We ran DFT-PBE on NbLiNCl in P6̄m2 (remark: doubtful: it includes the strain energy of another functional's geometry) and found that its enthalpy of formation is -0.86 eV atom⁻¹.
When cubic GaAs is calculated with vdW-DF-cx, the ν_VRH is 0.244, the estimated Vickers hardness (empirical correlation) is 6.304 GPa, the longitudinal wave velocity of the polycrystalline aggregate is 4.847 km s⁻¹, the polycrystalline shear wave velocity is 2.822 km s⁻¹ and the ΘD (elastic) is 328.2 K. Experimentally, it has a Poisson's ratio of 0.23, a Knoop hardness of 750 kgf/mm² (cubic, 298 K), a longitudinal speed of sound of 5.24 km/s, a transverse speed of sound of 3.35 km/s (300 K) and a Debye temperature of 344 K (0 K).
We ran MS2 on WMo3SeTe7 in Pm and found that its electronic density of states near the Fermi level (within about 0.4 eV) is 0.282 states/eV per atom.
When Ti₂Hf₂C₃N in R3̄m (uniaxial strain ∥ [0001]: -3%) is calculated with DFT-PBE, the cell volume per atom is 11.0 A^3/atom.
We ran DFT-r2SCAN on ScLaB₂O₆ in R3̄ (uniaxial strain ∥ [112̄0]: +0.75%) and found that its calculated bandgap is 5.27 eV.
We ran PET-MAD-S 1.6 (machine-learned potential) on ordered Zr₀.₅Ti₀.₅S₂ in I4̄m2 and found that its cell volume per atom is 22.1 A^3/atom.
We ran DFT-PBE on ordered Na₀.₅Li₀.₅BH₄ in Amm2 and found that its orientationally averaged effective hole mass (harmonic average) is 1.387 m_e.
We ran DFT-PBE on ordered Sn₀.₅Si₀.₅O₂ in P2₁ (remark: doubtful) and found that its orientationally averaged effective hole mass (harmonic average) is 5.657 m_e.
When α-NaS in P-62m (+1% biaxial strain in the (0001) plane) is calculated with PET-OMAD-S+D3(BJ) (machine-learned potential), the cell volume per atom is 21.1 A^3/atom. Measurements on unstrained NaS (R-3m) find a volume of 26.23 Å³/atom (diffraction).
When Ni₃IrSi₈ in R3̄m ((0001) plane strained biaxially by +2.4%) is calculated with DFT-PBE, the cell volume per atom is 14.5 A^3/atom.
We ran DFT-r2SCAN on a 2D sheet of Ga₆Se₅S and found that its me* is 0.20 m_e.
We ran PBE+D3(BJ) on CdCaCl₄ in C2/m and found that its calculated bandgap is 3.79 eV.